DFT results

Task: estimate the r2SCAN+rVV10 result for ScGeBi3S7 (space group #156).
Answer: formation energy -0.77 eV per atom

Q: What does rSCAN give for AlSb (space group F-43m)?
A: The volume is 29.3 Å³ per atom.
Experimentally, AlSb (F-43m) has a volume of 28.86 Å³/atom (diffraction).

Task: estimate the DFT (PBEsol) result for a nanosheet of WSO6 (remark: doubtful).
Answer: work function 8.61 eV

Task: estimate the DFT (PBE) result for LiBiTi2O6 (space group #146) (+1.5% biaxial strain parallel to (0001)).
Answer: electron effective mass 0.87 electron masses

Q: What does SevenNet-0 (machine-learned potential) give for GdRu2Ge2 (space group #139) (-1% biaxial strain parallel to (001))?
A: The volume is 18.1 Å³ per atom.

Task: estimate the DFT-LDA result for Ga3V3N8 (space group #174).
Answer: volume 12.6 Å³ per atom

Task: estimate the r2SCAN meta-GGA result for KNiZn3F9 (space group #188).
Answer: largest spin moment on one atom 1.770 μB

Q: What does rSCAN give for NiTi austenite (remark: doubtful: it includes the strain energy of another functional's geometry)?
A: The formation energy is -0.34 eV per atom.
Measurements on it find a formation enthalpy of -15.9 kcal/mol (CsCl type, 298 K).

Q: What does GW (G0W0 from PBEsol) give for ordered Ge0.25Si0.75O2 (space group #12) (+1% biaxial strain parallel to (100))?
A: The calculated band gap is 6.37 eV.

Task: estimate the DFT (PBEsol) result for Fe3Co3Pb2C2 (space group Pmmm) (+0.5% biaxial strain in the (100) plane).
Answer: magnetic moment 0.61 μB per atom

Task: estimate the r2SCAN meta-GGA result for KMnH3 (space group #221) (in the ferromagnetic phase) (remark: doubtful: it includes the strain energy of another functional's geometry).
Answer: formation energy -0.14 eV per atom

Task: estimate the PET-OMat-S (machine-learned potential) result for CoCuInAl (space group #99).
Answer: formation energy -0.14 eV per atom

Task: estimate the DFT (PBE) result for W4CoNi (space group R-3m) (remark: doubtful: it includes the strain energy of another functional's geometry).
Answer: formation energy 0.75 eV per atom

Task: estimate the PBE+D3(BJ) result for ZrWS2Se2 (space group Pm).
Answer: mean distance from the Zr site to its 6 nearest neighbours 2.617 Å

Task: estimate the rev-vdW-DF2 result for NbSeTe (space group #186).
Answer: elastic constant C33 56.09 GPa, elastic constant C44 7.34 GPa and Poisson's ratio (Hill average) 0.285

Task: estimate the r2SCAN0 result for ordered CuIn0.75Ga0.25O2 (space group #10) (at 6 GPa).
Answer: calculated smallest direct gap 3.069 eV

Task: estimate the HSE06@PBE result for Hf2Si2SO7 (space group Cm) (+3.6% shear strain between [100] and [010]).
Answer: calculated band gap 4.93 eV

Task: estimate the GFN1-xTB (tight binding) result for WTi2SnS8 (space group #12) (under uniaxial strain of -2% in the [001] direction).
Answer: density of states within about 0.4 eV of the Fermi level 0.601 states/eV per atom, energy relative to the unstrained cell 1.988 meV/atom and uniaxial stress, positive in tension -1.448 GPa

Q: What does PW91 give for ordered Si0.5Sn0.5 (space group #225)?
A: The bulk modulus is 63 GPa.

Task: estimate the PET-OMat-S (machine-learned potential) result for ordered Sn0.75Si0.25O2 (space group #148) (-3% biaxial strain parallel to (10-10)).
Answer: volume 10.0 Å³ per atom

Task: estimate the BLYP+D3 result for ordered Mg0.5Zn0.5S0.75Se0.25 (space group #156) (+0.8% biaxial strain parallel to (10-10)).
Answer: hole mass (harmonic mean over directions) 0.613 m_e, energy relative to the unstrained cell 0.925 meV/atom and mean in-plane stress, positive in tension 0.891 GPa

Task: estimate the DFT-LDA result for Ga3AlP3Sb (space group Pmm2) (on the lattice of Ga3AlAs3Sb).
Answer: bulk modulus 53 GPa

Task: estimate the DFT (PBE) result for Co5Cu (space group #187).
Answer: magnetic moment 1.33 μB per atom

Task: estimate the SevenNet-0 (machine-learned potential) result for Cu2InAlO4 (space group P-3m1).
Answer: elastic constant C44 17.09 GPa, Poisson's ratio (Hill average) 0.376, longitudinal speed of sound in a polycrystal 5.759 km/s, transverse speed of sound in a polycrystal 2.568 km/s and elastic Debye temperature 375.1 K

Q: What does DFT (PBEsol) give for MnFe2Pd (space group #187) (keeping the MnFe2Co lattice)?
A: The calculated band gap is 0.00 eV.

Task: estimate the DFT (PBE) result for TiSiC2 (space group #160) (under uniaxial strain of +2% in the [0001] direction, other dimensions fixed).
Answer: calculated smallest direct gap 1.328 eV

Task: estimate the PET-MAD-S 1.6 (machine-learned potential) result for ZrSiC2 (space group P3m1).
Answer: lowest optical phonon at the zone centre (negative if imaginary) 78.60 cm⁻¹

Q: What does HSE06@PBE give for ZnSn3O4 (space group #99) (at 3 GPa)?
A: The calculated band gap is 0.81 eV.

Task: estimate the DFT (PBEsol) result for TaW4 (space group #12) (-1.2% biaxial strain parallel to (001)).
Answer: longest distance from Ta to its first shell of neighbours 2.784 Å and strain normal to the (001) plane 1.097 %

Task: estimate the DFT (PBE) result for GeBi2Sb2I2 (space group #166) (remark: doubtful: it includes the strain energy of another functional's geometry).
Answer: formation energy -0.15 eV per atom

Task: estimate the PET-OMat-S (machine-learned potential) result for W2MoO9 (space group #65) (-4.5% biaxial strain parallel to (010)).
Answer: volume 14.3 Å³ per atom

Task: estimate the DFT-LDA result for Mg3Hf3Tl2 (space group #38).
Answer: formation energy -0.01 eV per atom